DFT results

Calculations on chalcopyrite CuGaTe2 with PET-OMAD-S (machine-learned potential) yield a formation energy of -0.22 eV per atom. As measured, it has a formation enthalpy of -168.2 kJ/mol. Calculations on tetragonal TiRuIrAl (P4mm, no. 99) with DFT-PBEsol yield a formation energy of -0.88 eV per atom. With revPBE, we obtain for tetragonal SrPbHf2O6 (I-42m, no. 121) (remark: doubtful: it includes the strain energy of another functional's geometry) a formation energy of -2.72 eV per atom. Calculations on hexagonal TaMo3S2Te6 (P-6m2, no. 187) with r2SCAN+rVV10 (remark: doubtful: it includes the strain energy of another functional's geometry) yield a formation energy of -0.43 eV per atom. With SCAN, we obtain for γ-TiCu (P4/nmm) (remark: doubtful: it includes the strain energy of another functional's geometry) a formation energy of -0.18 eV per atom. Experiment gives it a formation enthalpy of -22.2 kJ/mol (powder, calorimetry). Calculations on Li8GeO6 (P63cm) with MACE-MPA-0 (machine-learned potential) yield a formation energy of -2.04 eV per atom. Calculations on MoNbWC3 (P3m1) with DFT-r2SCAN yield a formation energy of -0.13 eV per atom. With MACE-MPA-0 (machine-learned potential), we obtain for InN a formation energy of 0.03 eV per atom. In experiments on InN (P63mc), the formation enthalpy is -17 kJ/mol (298 K, Barin thermochemical tables). Calculations on tetragonal Fe2Ni3Zn (P4/mmm, no. 123) with MACE-MPA-0 (machine-learned potential) yield a formation energy of -0.10 eV per atom. With DFT-PBEsol, we obtain for tetragonal RuCoIrSi6 (I4mm, no. 107) a formation energy of -0.48 eV per atom. With DFT (LDA), we obtain for orthorhombic AuAlOSe (Pmm2, no. 25) (remark: doubtful: it includes the strain energy of another functional's geometry) a formation energy of -0.95 eV per atom. With DFT-PBE, we obtain for trigonal Pb2CGe (P3m1, no. 156) a formation energy of 1.00 eV per atom. With PW91, we obtain for cubic LiCaIn2 (F-43m, no. 216) a formation energy of -0.30 eV per atom. With PBE+U, we obtain for monoclinic RbK2Cr8O17 (Cm, no. 8) a formation energy of -2.03 eV per atom. Calculations on hexagonal SbNbAs2F2 (P-6m2, no. 187) with PBE+D3(BJ) yield a formation energy of -0.80 eV per atom. With PW91, we obtain for SnBeS2 (P-6m2) (remark: doubtful: it includes the strain energy of another functional's geometry) a formation energy of -0.58 eV per atom. Calculations on MgInAlO4 (R3m) with DFT-r2SCAN yield a formation energy of -2.67 eV per atom. With DFT-PBE, we obtain for orthorhombic GaSc6AlN8 (Pmm2, no. 25) a formation energy of -1.53 eV per atom. Calculations on rhombohedral BiPSTe2 (R3m, no. 160) with MACE-MPA-0+D3(BJ) (machine-learned potential) yield a formation energy of -0.04 eV per atom. With PW91, we obtain for rhombohedral ZnWF6 (R-3, no. 148) a formation energy of -2.26 eV per atom. With DFT-PBEsol, we obtain for hexagonal Cd3BiSbAs2 (P-6m2, no. 187) (remark: doubtful: it includes the strain energy of another functional's geometry) a formation energy of 0.24 eV per atom. With DFT (LDA), we obtain for tetragonal SnZnS2 (P4/mmm, no. 123) a formation energy of -0.47 eV per atom. Calculations on MgTiO3 (R3m) with PW91 (remark: doubtful: it includes the strain energy of another functional's geometry) yield a formation energy of -2.70 eV per atom. When MgTiO3 (R-3) is measured, the formation enthalpy is -1576.2 kJ/mol. Calculations on huntite-type YGa3B4O12 with DFT-PBE yield a formation energy of -2.37 eV per atom. With DFT-r2SCAN, we obtain for rhombohedral ordered InTe0.5S0.5 (R-3m, no. 166) a formation energy of -0.43 eV per atom. Calculations on Ga3As2P (I-4m2) with PBEsol+D3 yield a formation energy of -0.33 eV per atom. With DFT-PBEsol, we obtain for Mg2Cd2Se3Te (P3m1) (remark: doubtful: it includes the strain energy of another functional's geometry) a formation energy of -0.78 eV per atom. With SevenNet-l3i5 (machine-learned potential), we obtain for orthorhombic Li2Ag2Sn2Sb3As (Fmm2, no. 42) a formation energy of -0.19 eV per atom. With DFT-PBEsol, we obtain for trigonal KAgB2H8 (P3m1, no. 156) a formation energy of -0.11 eV per atom. Calculations on Ba2Cu2CrO5 (Immm) with PBE+U yield a formation energy of -1.93 eV per atom. With revPBE, we obtain for tetragonal BaCaZr2O6 (P4/mmm, no. 123) (remark: doubtful: it includes the strain energy of another functional's geometry) a formation energy of -3.06 eV per atom. With PBE+U, we obtain for monoclinic CsFeMnO4 (Cm, no. 8) a formation energy of -1.70 eV per atom.